{"formula": "Mo3Rh", "sg": "Pm-3n", "xc": "DFT (LDA)", "volume [Å^3/atom]": 14.7}
{"formula": "Zn2Cd3STe4", "sg": "P1", "xc": "DFT-PBEsol", "volume [Å^3/atom]": 29.6}
{"formula": "ScMoO2 (11-20) surface", "sg": "R-3m", "case": "9.1 Å film", "xc": "vdW-DF-cx", "remark": "doubtful: it includes the strain energy of another functional's geometry", "surface energy γ [J m-2]": 0.89}
{"formula": "Fr2MgF4 (100) surface", "sg": "I4/mmm", "case": "8.4 Å film", "xc": "DFT-r2SCAN", "VBM depth below vacuum [eV]": 6.17}
{"formula": "AlSb", "sg": "Cm", "xc": "HISS", "remark": "doubtful", "density of states within about 0.2 eV of the Fermi energy [states/eV per atom]": 0.233}
{"formula": "CaC12", "sg": "P6/mmm", "xc": "rev-vdW-DF2", "enthalpy of formation [eV atom⁻¹]": -0.07}
{"formula": "TaNb2WC4 (11-20) surface", "sg": "R3m", "case": "4.7 Å film", "xc": "HSEsol", "calculated VBM–CBM gap [eV]": 0.00}
{"formula": "CoFe2Se4", "sg": "C2/m", "xc": "DFT-PBEsol", "unit-cell parameter a [Å]": 11.76, "b [Å]": 3.467, "c [Å]": 5.918, "ρ_calc [g/cm3]": 7.555, "mean nearest-neighbor separation [Å]": 2.345, "angle between the a and c axes of the conventional cell [°]": 117.5, "measured": "b = 3.53 Å (X-ray diffraction, on the paper's own axes)"}
{"formula": "barium indium oxide", "sg": "Pmm2", "case": "neutral O vacancy (site 4 of 4), 36-atom cell", "xc": "DD-RSH-CAM", "calculated widest band gap in the vicinity of the Fermi level [eV]": 3.148, "calculated highest occupied to lowest unoccupied eigenvalue gap [eV]": 3.148, "measured": "Ba2In2O5 (Ima2): optical gap 2.94 eV (at an unstated temperature, by diffuse reflectance spectroscopy, on a polycrystal)"}
{"formula": "Ag2HgSiOSe3", "sg": "Cm", "xc": "SevenNet-0 (machine-learned potential)", "volume [Å^3/atom]": 24.4}
{"formula": "MgZnO2", "sg": "Pmc21", "case": "N substitutional on O (next to 3 Mg and 1 Zn), 1 in 16", "xc": "DFT-HSE06", "remark": "doubtful: it includes the strain energy of another functional's geometry", "substitution energy [eV]": 5.81}
{"formula": "B2 PdCu", "sg": "Pm-3m", "case": "Mg substitutional on Cu, 1 in 16", "xc": "DFT-PBEsol", "substitution energy [eV]": -1.59}
{"formula": "Ir3B2", "sg": "Fdd2", "xc": "rev-vdW-DF2", "density of states within about 0.4 eV of the Fermi energy [states/eV per atom]": 0.583}
{"formula": "HfTiNi2Si2", "sg": "R3m", "case": "(11-20) surface, 6.0 Å film", "xc": "DFT-r2SCAN", "workfunction [eV]": 4.18}
{"formula": "Ba6Mg2In (110) surface", "sg": "Fmmm", "case": "11.2 Å film", "xc": "DFT-PBEsol", "workfunction [eV]": 2.47}
{"formula": "Cu2GeSeTe2", "sg": "Cmc21", "case": "neutral Te vacancy, 36-atom cell, from the pure elements", "xc": "PET-MAD-S 1.6 (machine-learned potential)", "energy of formation [eV]": 1.41}
{"formula": "Fe3Co2Pt7Ni2", "sg": "P4/mmm", "case": "Al substitutional on Pt (next to 8 Co and 4 Pt), 14.3% Al", "xc": "DFT-r2SCAN", "density of states within about 0.4 eV of the Fermi energy [states/eV per atom]": 0.803, "spin polarisation in the vicinity of the Fermi level [%]": -59.41, "net μ_spin per cell [μB]": 16.28, "maximum local spin moment [μB]": 3.308}
{"formula": "Mn3Fe4", "sg": "C2/m", "xc": "TM", "net spin moment [μB/atom]": 1.60}
{"formula": "AgCd2AlSe4 (100) surface", "sg": "I-42m", "case": "9.0 Å film", "xc": "DFT-HSE06", "surface energy γ [J m-2]": 0.52}
{"formula": "Sr2ZnGeN", "sg": "P-1", "case": "neutral Ge vacancy, 30-atom cell", "xc": "HSE12s", "density of states within about 0.4 eV of the Fermi energy [states/eV per atom]": 0.107}
{"formula": "Pb3SnS4", "sg": "Pmn21", "case": "neutral Sn-on-Pb antisite defect (site 1 of 2), 32-atom cell, from the pure elements", "xc": "SevenNet-l3i5 (machine-learned potential)", "energy of formation [eV]": 0.29}
{"formula": "Co2Al5", "sg": "P63/mmc", "xc": "OFR2", "remark": "doubtful: it includes the strain energy of another functional's geometry", "enthalpy of formation [eV atom⁻¹]": -0.46, "measured": "formation enthalpy -290 kJ/mol (experimental value quoted from de Boer et al.)"}
{"formula": "Mn4AuC2As", "sg": "P-6m2", "case": "Re substitutional on Mn (site 1 of 2), 1 in 16", "xc": "DFT-HSE06", "density of states within about 0.4 eV of the Fermi energy [states/eV per atom]": 0.331, "spin polarisation in the vicinity of the Fermi level [%]": -6.18, "net μ_spin per cell [μB]": 45.44, "maximum local spin moment [μB]": 3.354}
{"formula": "Zr2AuAg (110) surface", "sg": "P4/mmm", "case": "8.6 Å film", "xc": "WC", "remark": "doubtful: it includes the strain energy of another functional's geometry", "surface energy γ [J m-2]": 1.65}
{"formula": "Zn4SSe3", "sg": "P-4m2", "case": "As substitutional on Se (site 2 of 2), 1 in 12", "xc": "TASK", "remark": "doubtful", "net μ_spin per cell [μB]": 0.333, "maximum local spin moment [μB]": 0.078}
{"formula": "Mn2Co4Ga2C", "sg": "I4/mmm", "xc": "DFT-HSE06", "net spin moment [μB/atom]": 1.11}
{"formula": "CaTiN2 (100) surface", "sg": "Pmmn", "case": "3.6 Å film", "xc": "DFT-r2SCAN", "surface energy γ [J m-2]": 1.19}
{"formula": "YAlC", "sg": "Cmcm", "case": "(110) surface, 13.0 Å film", "xc": "DFT-r2SCAN", "mean nearest-neighbor separation [Å]": 2.143, "slab thickness d between the centres of the outermost atoms [Å]": 12.07, "shortest interatomic distance [Å]": 1.964}
{"formula": "Hf3Zr6N (110) surface", "sg": "Cmc21", "case": "8.3 Å film", "xc": "optB88-vdW", "remark": "doubtful: it includes the strain energy of another functional's geometry", "surface energy γ [J m-2]": 1.88}
{"formula": "AgTeO3", "sg": "P21/m", "case": "Zn substitutional on Ag (6-fold site), 1 in 8", "xc": "DFT-r2SCAN", "unit-cell parameter a [Å]": 5.518, "b [Å]": 7.489, "c [Å]": 6.842, "average distance from the dopant site to its 6 nearest neighbors [Å]": 2.380, "ΔV/V (per-atom volumes) [%]": -0.335}
{"formula": "CsRbPdSe2 (010) surface", "sg": "Imm2", "case": "7.6 Å film", "xc": "HSE12", "VBM depth below vacuum [eV]": 4.50}
{"formula": "ScCo2ZnGe2", "sg": "P-3m1", "case": "Al substitutional on Co, 1 in 12", "xc": "DFT-HSE06", "density of states within about 0.4 eV of the Fermi energy [states/eV per atom]": 0.435}